Computed values

Se₂Zr [No. 164] (pressurized to 3 GPa) was studied in GFN1-xTB (tight binding) (remark: doubtful: it relaxed to a cell whose proportions differ from the given one's by over 8%), where its bulk modulus equals 57 GPa.
Experimentally, As2Te3 (C2/m) has a bulk modulus of 24 GPa (powder, high-pressure X-ray diffraction). As₂Te₃ [No. 12] was studied in r2SCAN+D4, where its bulk modulus equals 25 GPa.
Pb2CdSe3 [Immm] was studied in PET-OMat-S (machine-learned potential), where its bulk modulus equals 48 GPa.
Ag₄Ge₂Zr₃ [No. 189] was studied in PET-OMat-S (machine-learned potential), where its bulk modulus equals 114 GPa.
Within PET-OMat-S (machine-learned potential), ThV2H2 [P6/mmm] is found to have a bulk modulus of 96 GPa.
Within PET-OMAD-S+D3(BJ) (machine-learned potential), ordered Sb₂S₀.₅Te₂.₅ [No. 6] is found to have a bulk modulus of 44 GPa.
When unstrained Ga2O3 (R-3c) is measured, the bulk modulus is 220 GPa (powder, synchrotron X-ray diffraction in a diamond-anvil cell). Within r²SCAN, Ga₂O₃ [No. 167] (lattice parameters set to Al₂O₃ values) is found to have a bulk modulus of 397 GPa.
Within MACE-MPA-0 (machine-learned potential), Cu₃GaNi₃Ta [No. 47] is found to have a bulk modulus of 155 GPa.